Simulation summary

## wurtzite boron nitride, uniaxial [11-20] strain of -4.5%
DD-r2SCANH results
computed minimum vertical band gap: 10.25 eV
expt.: BN (hexagonal (layered), P63/mmc): smallest direct gap 6.42 eV (film, 300 K, photocurrent excitation spectroscopy)

## SrScS2Cl (No. 12)
WC results
computed minimum vertical band gap: 2.224 eV

## 1T-MnSe2 (P-3m1)
r2SCAN+rVV10 results
magnetization M: 1.01 μB per atom
expt.: MnSe2 (P-3m1): saturation moment per atom 1.3 μB (monolayer, film, approximate, MBE-grown on GaSe-seeded GaAs)

## Sr2MnI6 (No. 162)
r2SCAN+rVV10 results
formation energy: -1.81 eV atom⁻¹

## Ca2PtSn (No. 123)
DFT (PBEsol) results
remark: without LO-TO splitting
highest-frequency Γ mode without LO–TO splitting: 215 1/cm

## L12 Mn3Ge, biaxially strained by -2% in the (001) plane
LAK results
remark: doubtful
atomic volume: 15.7 Å³/atom

## NaCdIrH6 (No. 216)
DFT-LDA results
atomic volume: 8.8 Å³/atom

## Y2ScInN4 (No. 123), biaxially strained by +3% in the (001) plane
vdW-DF3-opt1 results
lowest ω_opt(Γ) (< 0 if imaginary): -240.7 1/cm